Crystal & Space group & Case & lab value & Method & Result \\
\hline
SnNbS$_2$Se$_2$ & P3m1 & - & - & rev-vdW-DF2 & lattice constant a 3.597 Å; lattice constant c 12.19 Å; density 5.272 g/cm³; mean distance to the nearest neighbour 2.583 Å; shortest distance from S to its first shell of neighbours 2.516 Å; longest distance from S to its first shell of neighbours 2.577 Å \\
Fe6PtNi & P4/mmm & - & - & DFT-PBEsol & lattice constant a 3.896 Å; lattice constant c 6.214 Å; density 10.37 g/cm³; mean distance to the nearest neighbour 2.468 Å \\
ordered Hf$_{0.5}$Zr$_{0.5}$GeO$_4$ & Pmmm & - & - & DFT-PBE & lattice constant a 3.092 Å; lattice constant b 6.668 Å; lattice constant c 6.716 Å; density 6.512 g/cm³; mean distance to the nearest neighbour 1.989 Å; shortest distance from Hf to its first shell of neighbours 2.038 Å \\
Sn$_3$Cu$_2$AuNi$_6$ & Immm & -2% isotropic strain within the (100) plane & - & DFT-PBEsol & lattice constant a 4.107 Å; lattice constant b 6.443 Å; lattice constant c 11.84 Å; density 10.94 g/cm³; mean distance to the nearest neighbour 2.508 Å; shortest distance from Cu to its first shell of neighbours 2.500 Å \\
Li$_3$Ag$_2$F$_5$ & I4/mmm & - & - & DFT-PBEsol & lattice constant a 2.938 Å; lattice constant c 24.03 Å; density 5.310 g/cm³; mean distance to the nearest neighbour 2.042 Å; shortest distance from Ag to its first shell of neighbours 2.336 Å; longest distance from Ag to its first shell of neighbours 2.336 Å \\
CoNiSi4 & P4/mmm & - & - & DFT-PBE & lattice constant a 3.805 Å; lattice constant c 5.385 Å; density 4.897 g/cm³; mean distance to the nearest neighbour 2.322 Å; shortest distance from Si to its first shell of neighbours 2.318 Å; longest distance from Si to its first shell of neighbours 2.739 Å \\
RbLaCuO3 & Imm2 & at 4 GPa & - & DFT-PBEsol & lattice constant a 3.594 Å; lattice constant b 3.996 Å; lattice constant c 12.24 Å; density 6.345 g/cm³; mean distance to the nearest neighbour 2.090 Å; shortest distance from La to its first shell of neighbours 2.220 Å \\
WGeSi & I4mm & - & - & DFT-PBE & lattice constant a 3.287 Å; lattice constant c 8.086 Å; density 10.82 g/cm³; mean distance to the nearest neighbour 2.650 Å \\
γ-GaSe & R3m & - & a = 3.74, c = 23.86 Å (hexagonal, c = 23.86 polytype); GaSe (hexagonal, P63/mmc): density 5.03 g/cm³ & PBE+D3(BJ) & lattice constant a 3.780 Å; lattice constant c 23.80 Å; density 5.031 g/cm³; mean distance to the nearest neighbour 2.467 Å; shortest distance from Ga to its first shell of neighbours 2.451 Å; longest distance from Ga to its first shell of neighbours 2.483 Å \\
Nb$_4$Ta$_2$AsP$_5$ & Imm2 & +1.5% isotropic strain within the (001) plane & - & DFT-PBEsol & lattice constant a 3.377 Å; lattice constant b 3.392 Å; lattice constant c 33.57 Å; density 8.321 g/cm³; mean distance to the nearest neighbour 2.531 Å; shortest distance from Nb to its first shell of neighbours 2.517 Å \\
TlGeI$_3$ & R3m & +0.8% uniaxial strain parallel to [0001] & - & DFT (r2SCAN) & lattice constant a 8.235 Å; lattice constant c 11.22 Å; density 4.973 g/cm³; mean distance to the nearest neighbour 2.889 Å; shortest distance from Ge to its first shell of neighbours 2.748 Å; longest distance from Ge to its first shell of neighbours 3.344 Å \\
ordered Sn$_{0.25}$Si$_{0.25}$Ge$_{0.5}$ & I-42d & -3% isotropic strain within the (001) plane & - & DFT-PBEsol & lattice constant a 5.649 Å; lattice constant c 11.85 Å; density 5.133 g/cm³; mean distance to the nearest neighbour 2.436 Å; shortest distance from Sn to its first shell of neighbours 2.602 Å; longest distance from Sn to its first shell of neighbours 2.602 Å \\
alpha-Sn & - & - & a = 6.489 Å (α (gray tin, diamond cubic), 298 K), density 5.8 g/cm³ (grey, cubic, 298 K) & DFT-PBEsol & lattice constant a 6.523 Å; density 5.683 g/cm³; mean distance to the nearest neighbour 2.824 Å; shortest distance from Sn to its first shell of neighbours 2.824 Å; longest distance from Sn to its first shell of neighbours 2.824 Å \\
GdMg$_3$P$_2$As & P6$_3$/mmc & - & - & PBE+U & lattice constant a 4.252 Å; lattice constant c 20.93 Å \\
WO$_3$ & Pm-3m & - & a = 3.772 Å (powder); WO3 (P21/c): density 7.16 g/cm³ (crystalline, approximate) & DFT-PBE & lattice constant a 3.821 Å; density 6.899 g/cm³; mean distance to the nearest neighbour 1.911 Å \\
Al$_3$Co$_2$Sm & P6/mmm & +1.5% isotropic strain within the (0001) plane & - & DFT-PBEsol & lattice constant a 5.463 Å; lattice constant c 3.721 Å; density 6.028 g/cm³; mean distance to the nearest neighbour 2.558 Å; shortest distance from Co to its first shell of neighbours 2.439 Å; longest distance from Co to its first shell of neighbours 2.439 Å \\